First-principles data

PET-MAD-S 1.6 (machine-learned potential) run on monoclinic Pb2HgSnTe2Se2 [P2/m] finished: average volume per atom = 30.4 Å^3/atom
SevenNet-l3i5 (machine-learned potential) run on orthorhombic MgNiIn [Pnma] finished: average volume per atom = 19.1 Å^3/atom
r²SCAN run on MnFeAs [F-43m] (remark: doubtful) finished: average volume per atom = 14.5 Å^3/atom [observed: MnFeAs (P4/nmm): volume = 14.00 Å³/atom (diffraction)]
PET-OMat-S (machine-learned potential) run on orthorhombic GdCoPb2Si [Fmm2] finished: average volume per atom = 22.7 Å^3/atom
r²SCAN run on BaPbHfZrO6 [Cm] finished: average volume per atom = 14.6 Å^3/atom
HSE run on tetragonal NaAcPb2Se4 [I-4m2] finished: average volume per atom = 29.7 Å^3/atom
PET-OMat-S (machine-learned potential) run on orthorhombic TiCo3Al2 [Cmmm] finished: average volume per atom = 12.1 Å^3/atom
PET-MAD-S 1.6 (machine-learned potential) run on hexagonal TaWC2 [P-6m2] finished: average volume per atom = 11.0 Å^3/atom